First-principles data

DFT (LDA) gives BaCaZr₂O₆ (I4̄2m) a formation energy of -3.77 eV/atom. DFT (LDA) predicts that L10 NiCu (+4.5% isotropic strain within the (100) plane) has a mean Fermi velocity of 2.886 10⁵ m/s, an energy relative to the unstrained cell of 46.25 meV/atom and a mean in-plane stress, positive in tension of 14.63 GPa. rev-vdW-DF2 predicts that In2GaSeS3 (P3m1) (+4.5% uniaxial strain along [11-20]) has a volume of 25.3 Å³/atom. PET-OMat-S+D3(BJ) (machine-learned potential) predicts that wurtzite zinc telluride ([0001] axis strained uniaxially by -3%) (remark: without LO-TO splitting) has a highest zone-center phonon frequency of 195 cm-1. In experiments on unstrained ZnTe (zinc blende, F-43m), the highest zone-centre phonon is 177 cm⁻¹ (single crystal, 300 K, off-resonance Raman).